Simulation summary

PBE+U predicts that Li3Zn4VO8 (C2/m) has a formation energy per atom of -2.0 eV per atom.

PET-OMAD-S (machine-learned potential) gives HfTi3Si2Ge2 (Pmm2) a bulk modulus of 126 GPa.

PBE+D3(BJ) predicts that ScAgBr4 (P2/m) (-2.4% uniaxial strain along [001]) has a longest Sc–neighbour distance in the first coordination sphere of 2.697 Å and a mean lateral strain ε_lat of 0.554 %.

r²SCAN predicts that FeSbS2Te2 (No. 187) has a magnetic moment of 0.3 μB/atom.

SCAN gives SrMnSi2 (No. 139) (at 4 GPa) (remark: doubtful) a near-Fermi-level density of states (DOS, window half-width ≈ 0.2 eV) of 0.589 states/eV per atom.

PBEsol gives Hf6O (No. 163) (-1% biaxial strain in the (0001) plane) a volume of 19 Å3/atom.

PET-OMAD-S+D3(BJ) (machine-learned potential) gives MgCdZn2S4 (No. 6) a volume of 21 Å3/atom.

CHGNet 0.3.0 (machine-learned potential) predicts that CrNbSe2O10 (No. 75) has a volume of 13 Å3/atom.

GW (G0W0 from PBE) gives HfSiC2 (P3m1) a calculated E_g of 1.0 eV.

PBE+D3(BJ) gives TaWMo2Se8 (Pmm2) (+0.75% biaxial strain in the (010) plane) a near-Fermi-level density of states (DOS, window half-width ≈ 0.4 eV) of 0.252 states/eV per atom, a strain energy E_s of 1.423 meV per atom and an average in-plane stress (σ_xx + σ_yy)/2 (tensile > 0) of 1.602 GPa.

rev-vdW-DF2 gives zinc-blende SiGe a volume of 22 Å3/atom.

WC predicts that LiSbSe2 (No. 8) (-1.5% biaxial strain in the (001) plane) has a calculated E_g of 0.0 eV.

PET-OMat-S (machine-learned potential) predicts that CsLiTa2O6 (No. 225) (at 2.5 GPa) has a volume of 13 Å3/atom.

PBEsol predicts that GdPt4In (F-43m) (+1.5% biaxial strain in the (001) plane, other dimensions held) has a mean NN distance of 2.834 Å, a minimum first-shell distance around Gd of 3.144 Å and a longest Gd–neighbour distance in the first coordination sphere of 3.304 Å.

PBEsol predicts that Co2Ni2PbGe (No. 156) has a near-Fermi-level density of states (DOS, window half-width ≈ 0.2 eV) of 0.934 states/eV per atom.

Measurements on InAs (F-43m) find a volume of 27.79 Å³/atom (diffraction). r²SCAN predicts that WZ InAs has a volume of 28 Å3/atom.

LDA gives HfZrTa2Se8 (No. 10) a near-Fermi-level density of states (DOS, window half-width ≈ 0.4 eV) of 0.414 states/eV per atom.

Measurements on Ag (Fm-3m) find a volume of 17.05 Å³/atom (293 K, diffraction). PET-OMat-S (machine-learned potential) predicts that 3C-Ag has a volume of 18 Å3/atom.

PBEsol predicts that InTiCN (No. 160) (remark: doubtful: the gap is so narrow that the bands may be crossed or inverted) has a calculated E_g of 0.1 eV.

rSCAN gives 4H-Ge (P63/mmc) (-3% biaxial strain in the (0001) plane) a strain energy E_s of 25.85 meV per atom and an average in-plane stress (σ_xx + σ_yy)/2 (tensile > 0) of -6.333 GPa.

In experiments on VC (Fm-3m), the Poisson's ratio is 0.22 (cubic). PBE gives rock-salt VC (No. 225) an elastic stiffness coefficient c44 of 196.7 GPa, a Poisson's ratio ν_H in the Hill approximation of 0.216, a longitudinal sound speed in the polycrystalline material of 10.17 km s⁻¹, a polycrystalline transverse sound velocity of 6.122 km s⁻¹ and a Debye temperature (elastic) of 970.3 K.

MS2 gives TiTaNb2Ru4 (Amm2) (at 4 GPa) a calculated E_g of 0.0 eV.

PBE predicts that NiSe (Fm-3m) (+0.5% biaxial strain in the (001) plane) has a near-Fermi-level density of states (DOS, window half-width ≈ 0.2 eV) of 0.788 states/eV per atom, an average Fermi velocity of 6.641 10⁵ m/s, a strain energy E_s of 0.676 meV per atom and an average in-plane stress (σ_xx + σ_yy)/2 (tensile > 0) of 1.181 GPa.

PBE+D3(BJ) predicts that AlP2N3 (P3m1) (on the lattice of AlB2N3) has a near-Fermi-level density of states (DOS, window half-width ≈ 0.4 eV) of 0.151 states/eV per atom.

LDA gives GaAl2 (No. 164) (-1.2% biaxial strain in the (0001) plane) a calculated E_g of 0.0 eV.

revPBE gives TiTa (No. 156) a calculated E_g of 0.0 eV.

PBEsol predicts that PbCdS2 (No. 156) has a density of 5.506 g cm⁻³, a mean NN distance of 2.588 Å, a lattice parameter a of 4.153 Å, a c of 7.748 Å and a mean first-shell distance ⟨R⟩ for the S site of 2.623 Å.

rev-vdW-DF2 predicts that GeBi3SbTe7 (No. 156) (-1.2% uniaxial strain along [11-20]) has a lattice parameter a of 4.363 Å, a c of 24.03 Å, a density of 7.241 g cm⁻³, a mean NN distance of 3.064 Å, a minimum first-shell distance around Bi of 3.071 Å and a longest Bi–neighbour distance in the first coordination sphere of 3.272 Å.

PBEsol predicts that hcp Mg (+1.5% biaxial strain in the (10-10) plane) has a near-Fermi-level density of states (DOS, window half-width ≈ 0.2 eV) of 0.415 states/eV per atom, a strain energy E_s of 1.889 meV per atom and an average in-plane stress (σ_xx + σ_yy)/2 (tensile > 0) of 0.876 GPa.

r2SCAN+D3(BJ) gives HfSnSSe3 (No. 156) (+2% biaxial strain in the (0001) plane, other dimensions held) a CBM effective mass of 0.45 m_0.

r²SCAN gives CsCl-type RuSi (Pm-3m) (+3% biaxial strain in the (110) plane) a strain energy E_s of 27.76 meV per atom and an average in-plane stress (σ_xx + σ_yy)/2 (tensile > 0) of 11.48 GPa.

PBEsol gives Ti2N2O (No. 36) a calculated E_g^dir of 2.165 eV.